Computed values

K3Fe2O4 (space group Fddd) by r²SCAN → largest atomic magnetic moment 3.35 μ_B, magnetisation μ$_{0M}$ 0.00 T, energy advantage of parallel spin alignment over the best alternative arrangement -156 meV per magnetic atom
BeF$_2$ (space group P-62c, no. 190) by r2SCAN+rVV10 → volume per atom 11.0 Å³/atom; vs experiment: BeF2 (P6222): volume 12.43 Å³/atom (diffraction)
Sc2Mg3Zn7 (space group P-3m1) by r²SCAN → calculated electronic band gap 0.00 eV
YMn4Cu2Ge2 (space group I4/mmm) by r2SCAN+rVV10 → total magnetic moment per atom 0.00 Bohr magnetons per atom